Compound  Space group  Theory  Result  experimental value
U₂Co₃Al  P6₃/mmc  r²SCAN  density 12.91 g/cm³; energy above competing phases 50 meV/atom; cohesive energy 5.00 eV/atom; states at Fermi level 1.02 per eV per atom  density 12.97 g/cm³ (MgZn2 type, X-ray density)
Li2NiP2  P21/c  r²SCAN+rVV10  net magnetic moment 0.00 μB/atom  -
Sc₂Pt  Pnma  r²SCAN  density 7.75 g/cm³; energy above competing phases -56 meV/atom; cohesive energy 5.63 eV/atom; states at Fermi level 0.96 per eV per atom  -
HgAu₂S₂  P4₁2₁2  r²SCAN with spin-orbit coupling  spin splitting at the valence edge in r2SCAN 5 meV; Rashba coefficient of the valence edge in r2SCAN 0.37 eV Å; share of the valence edge's spins on one axis in r2SCAN 82 %; overall share of the valence edge's spins on one axis in r2SCAN 82 %; spin splitting at the conduction edge in r2SCAN 2 meV  -
Be3CrO5H  P-3m1  r²SCAN+rVV10  calculated band gap 2.56 eV  -
YAlO3  Pnma  r²SCANh  formation energy -3.67 eV/atom  formation enthalpy -1813.4 kJ/mol, or -3.7589 eV/atom (perovskite, 298 K)
Mn₂CuH₅  Imm2  r²SCAN  largest atomic moment 2.55 μB; magnetisation 1.29 T; size of the spin polarisation at Fermi level 81 %; lead of parallel spins over the best other order 24 meV per magnetic atom  -
pyrochlore Y₂Ti₂O₇  -  r²SCANh  volume 11.6 Å³/atom  volume 11.70 Å³/atom (293 K, diffraction)